Computed values

At the PBEsol level, a (1 1 1)-oriented surface of cubic SrCl₂ (t_film = 4.0 Å) shows a surface energy of 0.22 J m-2. According to PBE+D3, a sheet of ZnCl2 (space group P42/nmc) (1 layer) has an E_vac − E_VBM of 7.74 eV. According to PW91, Nb4Zn2AgAl6Si3 (space group Pmm2) has an average DOS within approximately ±0.4 eV of the Fermi level of 0.356 states/eV per atom. According to PET-MAD-S 1.6 (machine-learned potential), SnCSi₂₂ (space group Amm2) has a Hill shear modulus of 57.72 GPa, a Young's modulus (Voigt–Reuss–Hill average) of 142.4 GPa, a largest normal-mode wavenumber at the simulation cell's Brillouin-zone center of 615.2 cm⁻¹, a mixing energy relative to SnSi₁₁ and CSi₁₁ in the Pmm2 structure of 4.936 meV atom⁻¹, a Poisson's ratio (Voigt–Reuss–Hill average) of 0.233 and an empirically estimated Vickers hardness of 8.716 GPa. According to LDA, a sheet of MoPI (space group P63mc) (2 layers) (remark: doubtful) has a work function φ of 5.37 eV. At the r2SCAN level, a neutral O monovacancy in body-centered tetragonal ZnO (biaxially strained by +3% in the (001) plane, cell of 32 atoms) shows a computed widest band gap in the vicinity of the Fermi level of 1.920 eV and a computed gap between the highest occupied and lowest unoccupied levels of 1.920 eV. Measurements on undoped ZnO (P63mc) find a band gap of 3.37 eV (300 K). According to PET-MAD-S 1.6 (machine-learned potential), Ta3Nb3Sn2 (space group Pmm2) has a formation enthalpy of -0.15 eV/atom. According to PBEsol, FeVO₃ (space group R3c) (remark: doubtful) has a formation enthalpy of -1.89 eV/atom. According to r2SCAN, SnSi₂O₆ (space group C222) (remark: doubtful: the cell and its end members may not have kept one structure) has a mixing energy relative to SiO₂ and SnO₂ in the P6422 structure of 3.000 meV atom⁻¹. According to PBE, Si2GeO6 (space group C222) has a computed band gap of 4.47 eV. At the PBE level, a substitutional Ga impurity at the Si site (site 2 of 6) in ordered Si₀.₅Ge₀.₅ (space group Cm) (substituted fraction x = 1/18) (remark: doubtful: it includes the strain energy of another functional's geometry) shows a substitution energy E_sub of 0.31 eV. According to r2SCAN+SOC, a (112̄0)-oriented surface of TiHfCN (space group R3m) (t_film = 4.7 Å) (remark: doubtful: it includes the strain energy of another functional's geometry) has a surface energy of 3.51 J m-2. According to PBEsol, a (1 1 0)-oriented surface of ordered Hg₀.₅Mg₀.₅S (space group P4/mmm) (t_film = 10.7 Å) (remark: doubtful) has an average DOS within approximately ±0.2 eV of the Fermi level of 0.163 states/eV per atom. At the PET-OMAD-S (machine-learned potential) level, the (11-20) surface of InAlNSb (space group P3m1) (5.8 Å film) shows a surface energy of 0.40 J m-2. At the r2SCAN level, a substitutional In impurity at the Ge site (7-fold site) in NaGe₅ (space group P4̄2₁m) (5% In substitution) shows a lattice parameter along the a axis of 5.622 Å, a c-axis lattice parameter of 8.005 Å, a ⟨dNN⟩ (dopant site, 7-fold coordination) of 2.956 Å and a relative change in volume per atom of 2.154 %. At the LDA level, a thin film exposing the (110) face of In (~13 Å thick) shows a work function φ of 4.10 eV. At the PBEsol level, ordered Sn₀.₅Ge₀.₅Se₀.₅Te₀.₅ (space group R3m) shows a lattice parameter along the a axis of 4.181 Å and a c-axis lattice parameter of 20.89 Å. According to PBE, a neutral Al monovacancy in YAlO₃ (space group R32) (cell size N_atoms = 40) has a computed widest band gap in the vicinity of the Fermi level of 3.987 eV and a computed gap between the highest occupied and lowest unoccupied levels of 0.000 eV. According to PBE, a (1 1 0)-oriented surface of beta′-CuZn (t_film = 6.3 Å) has a work function φ of 4.57 eV. According to PBEsol, a (112̄0)-oriented surface of KInS₂ (space group R3̄m) (t_film = 3.9 Å) has an electron affinity (EA) of 2.61 eV. At the MACE-MPA-0 (machine-learned potential) level, a neutral interstitial O atom in Ga₃AsSb₂ (space group P3m1) (24-atom supercell under +3% (0001) biaxial strain ({111} of the parent cubic lattice), pure-element chemical potentials) shows a ΔEf of -1.29 eV. According to PBEsol, a (1 1 0)-oriented surface of tetragonal WSi₂ (space group I4/mmm) (t_film = 4.6 Å) has an average DOS within approximately ±0.2 eV of the Fermi level of 0.785 states/eV per atom. According to PBE+D4, zinc-blende CdSe (space group F4̄3m) has an atomic volume of 29.0 Å³/atom. When CdSe (P63mc) is measured, the volume is 28.05 Å³/atom (diffraction). According to r2SCAN+D3(BJ), a substitutional P impurity in trigonal Se (space group P3₂21) (5.56% P substitution) has a lattice parameter along the a axis of 4.215 Å, a c-axis lattice parameter of 5.025 Å, a ⟨dNN⟩ (dopant site, 2-fold coordination) of 2.273 Å and a relative change in volume per atom of -5.401 %.